{"compound": "BiSnInAg9", "space_group": "Amm2", "system": "+0.75% uniaxial strain along [100]", "method": "DFT (PBEsol)", "unit-cell edge length a [Å]": 4.211, "b-axis length [Å]": 5.953, "cell parameter along the c axis [Å]": 17.77, "volumetric mass density [g/cm3]": 10.54, "average nearest-neighbor distance ⟨dNN⟩ [Å]": 2.898, "d_min(Ag–first shell) [Å]": 2.872}
{"compound": "PtSi5C5Sn", "space_group": "P3m1", "method": "DFT (PBEsol)", "formation energy from the elements [eV atom⁻¹]": 0.01}
{"compound": "Na3Bi", "space_group": "Fm-3m", "system": "at 2 GPa", "method": "DFT (PBEsol)", "volume [Å³ per atom]": 25.3}
{"compound": "La3RuAl2O9", "space_group": "Cmmm", "method": "DFT (PBEsol)", "volumetric mass density [g/cm3]": 7.096, "average nearest-neighbor distance ⟨dNN⟩ [Å]": 2.035, "unit-cell edge length a [Å]": 5.406, "b-axis length [Å]": 16.36, "cell parameter along the c axis [Å]": 3.787, "average Ru-site bond length (6 nearest neighbors) [Å]": 1.971}
{"compound": "FeLi2O3", "space_group": "C2/m", "method": "DFT (PBEsol)", "volume [Å³ per atom]": 8.0}
{"compound": "In2YN3", "space_group": "Immm", "method": "hybrid DFT (HSE06)", "computed electronic band gap [eV]": 1.18}
{"compound": "Al2Mo3Nb3", "space_group": "R32", "system": "+1% biaxial strain in the (0001) plane", "method": "PET-OMat-S (machine-learned potential)", "strain energy [meV atom⁻¹]": 2.433, "average in-plane normal stress (+ tensile, − compressive) [GPa]": 2.323}
{"compound": "SnS2", "system": "sheet, +3% biaxial strain in its plane", "method": "PET-OMat-S+D3(BJ) (machine-learned potential)", "remark": "without LO-TO splitting", "highest Γ-point phonon frequency [cm-1]": 334}
{"compound": "magnesium diiodide (MgI2)", "system": "two-dimensional (2D) nanosheet", "method": "rSCAN", "IP [eV]": 6.83}
{"compound": "cadmium monoxide (CdO)", "space_group": "Fm-3m", "measured": "a = 4.7 Å, density = 8.15 g/cm³ (rock-salt)", "method": "DFT (r2SCAN)", "unit-cell edge length a [Å]": 4.724, "volumetric mass density [g/cm3]": 8.088, "average nearest-neighbor distance ⟨dNN⟩ [Å]": 2.362, "d_min(Cd–first shell) [Å]": 2.362, "distance from cadmium to the furthest atom in its first coordination sphere [Å]": 2.362}
{"compound": "PdPtSe4", "space_group": "P2_1/c", "method": "DFT (PBEsol)", "unit-cell edge length a [Å]": 5.731, "b-axis length [Å]": 5.863, "cell parameter along the c axis [Å]": 7.808, "volumetric mass density [g/cm3]": 7.816, "average nearest-neighbor distance ⟨dNN⟩ [Å]": 2.421, "lattice angle β of the conventional cell [degrees]": 90.68}
{"compound": "Ge2CTe6", "space_group": "C222", "method": "MACE-MPA-0 (machine-learned potential)", "remark": "without LO-TO splitting", "highest Γ-point phonon frequency [cm-1]": 399}
{"compound": "W2NbGe3Si3", "space_group": "I4mm", "system": "-2% biaxial strain in the (100) plane", "method": "DFT (PBEsol)", "volume [Å³ per atom]": 14.1}
{"compound": "elemental bismuth (Bi)", "space_group": "Fmmm", "method": "DFT (LDA)", "electronic density of states near the Fermi level (within about 0.4 eV) [states/eV per atom]": 0.571, "largest normal-mode wavenumber at the simulation cell's Brillouin-zone center [cm-1]": 102.0}
{"compound": "ZnHgCdTe3", "space_group": "P3m1", "method": "PET-OMAD-S (machine-learned potential)", "GH [GPa]": 14.11, "Hill-averaged Young's modulus [GPa]": 38.09, "elastic stiffness constant C11 [GPa]": 63.75, "elastic stiffness constant C12 [GPa]": 31.40, "elastic stiffness constant C13 [GPa]": 29.43, "elastic stiffness constant C33 [GPa]": 72.26}
{"compound": "wurtzite cadmium(II) telluride", "space_group": "P6_3mc", "measured": "CdTe (F-43m): volume = 34.01 Å³/atom (diffraction)", "method": "revPBE", "volume [Å³ per atom]": 37.1}